Computed values

Within SevenNet-l3i5 (machine-learned potential), TiTaWMo(010) surface (Cmm2, orthorhombic) (4.5 Å film) is found to have a surface energy of 2.32 J/m2.

Within EAM (force field), L10 AuCu (remark: doubtful: it relaxed to a cell whose proportions differ from the given one's by over 8%) is found to have a V/N of 14.1 Å3/atom. Experiment gives it a volume of 14.39 Å³/atom (diffraction).

A 2D sheet of 2H-WS2 (1 layer) was studied in HSE06@PBE, where its computed bandgap equals 2.42 eV. Measurements on WS2 (2H monolayer, P63/mmc) find an optical gap of 2.02 eV (monolayer, 300 K, photoluminescence).

Within r2SCAN meta-GGA, a neutral Ge vacancy in TiGeSi (Fdd2) (36-atom cell, from the pure elements) is found to have an E_form of 1.99 eV.

The (100) surface of HfSnO4 (C2/m) (10.5 Å film) was studied in HSE06@PBE, where its computed smallest valence-to-conduction band gap at the same k-point equals 3.497 eV.

Within GGA-PBE, Hg2ZnCdTe4 (I-42m, tetragonal) is found to have a V/N of 34.5 Å3/atom.

Within GGA-PBE, neutral V_Sc (site 2 of 4) in ordered Sc0.75In0.25N (C2/m, monoclinic) (32-atom cell) is found to have an average outward displacement of the defect's nearest neighbors of 0.150 Å and a maximum host-atom displacement of 0.166 Å.

ZrSiGeO6 (P2, monoclinic) was studied in MACE-MPA-0 (machine-learned potential), where its maximum zone-centre vibrational frequency of the computational cell equals 978.6 cm⁻¹.

Within PBE+U, Ti2GeO6 (C2, monoclinic) is found to have an excess enthalpy over a mechanical mixture of P3121 GeO2 and P3121 TiO2 of -6.568 meV/atom.

A (11-20)-oriented slab of PtCu (about 10 Å thick ({110} on the underlying cubic axes)) was studied in r2SCAN meta-GGA (remark: doubtful), where its N(E) within ~0.2 eV of E_F equals 0.516 states/eV per atom.

LiAg2 (P-3m1) was studied in GGA-PBE, where its ΔE_f equals -0.13 eV per atom.

Within GGA-PBE, the (100) surface of Pd2GeSi (Pmn21) (7.0 Å film) (remark: doubtful: it includes the strain energy of another functional's geometry) is found to have a surface energy of 1.30 J/m2.

Fe3Co2 (Fmmm, orthorhombic) was studied in r2SCAN meta-GGA, where its computed bandgap equals 0.00 eV.

Within DFT-LDA, TaVS4 (P-6m2) is found to have a N(E) within ~0.4 eV of E_F of 0.640 states/eV per atom, a spin polarisation of the electronic states near the Fermi level of -5.93 % and a largest atomic spin magnetic moment of 0.507 μB.

InGa2AlP4 (Amm2, orthorhombic) was studied in SCAN, where its directionally averaged hole effective mass (harmonic mean) equals 0.262 m_0.

A neutral C interstitial in Ta2NbC3 (I4/mmm) (30-atom cell) was studied in GGA-PBE, where its maximum host-atom displacement equals 0.345 Å.

A (100) film of GeO2 (about 11 Å thick, with Se for the outermost O) was studied in GGA-PBEsol, where its work function φ equals 4.67 eV.

Within PET-OMat-S (machine-learned potential), Sn_Ga in Y2ScGaN4 (R3m, rhombohedral) (1 in 4) is found to have an energy of substitution of 0.63 eV.

Within MACE-MPA-0+D3(BJ) (machine-learned potential), Cd3Hg2S4Se (R3m) (remark: without LO-TO splitting) is found to have a highest optical phonon frequency at Γ of 282 cm⁻¹.

Within GGA-PBE, Li2TaNbO6 (C2, monoclinic) is found to have a V/N of 12.5 Å3/atom.

A sheet of PbHfNP (R3m) (2 layers) was studied in GGA-PBEsol (remark: doubtful), where its work function φ equals 5.19 eV.

Within vdW-DF-C09, ordered Hf0.5Zr0.5Cl4 (P2, monoclinic) (remark: doubtful) is found to have a directionally averaged hole effective mass (harmonic mean) of 1.978 m_0.

Within GGA-PBE, NbNO(110) surface (I41md, tetragonal) (5.6 Å film) is found to have a surface energy of 1.09 J/m2.

Hf2SnS6 (C2/m, monoclinic) was studied in SevenNet-0+D3(BJ) (machine-learned potential), where its V/N equals 21.7 Å3/atom.

Within HSE06 hybrid DFT, Ga2AlBAs4(11-20) surface (P3m1, trigonal) (9.6 Å film) is found to have an IP of 5.39 eV.

Within PBE+D3(BJ), LaI3 (R-3, rhombohedral) is found to have a V/N of 46.1 Å3/atom.

TaTe4(110) surface (P4/mcc, tetragonal) (18.4 Å film) was studied in GGA-PBEsol, where its work function φ equals 4.07 eV.

Within r2SCAN meta-GGA, ordered Ge0.25Si0.75 (R3m, rhombohedral) (under +1% of biaxial strain in the (0001) plane ({111} on the underlying cubic axes)) is found to have a computed largest gap near E_F of 0.731 eV and a computed energy gap between occupied and unoccupied states of 0.731 eV.

Within MACE-MPA-0 (machine-learned potential), neutral Cu_i in halite (NaCl) (32-atom cell, Na-rich) is found to have an E_form of 2.37 eV.

chalcopyrite MgSiN2(110) surface (8.2 Å film) was studied in GGA-PBE, where its electron affinity χ equals 2.83 eV.

Within HSE06@PBE, a sheet of SnF4 (I4/mmm) (2 layers) is found to have an electron affinity χ of 6.44 eV.

Within PBE0, Al substituting for Sc (site 2 of 4) in Y3Sc4N7 (R3m) (1 in 12) is found to have a computed largest gap near E_F of 1.622 eV and a computed energy gap between occupied and unoccupied states of 1.622 eV.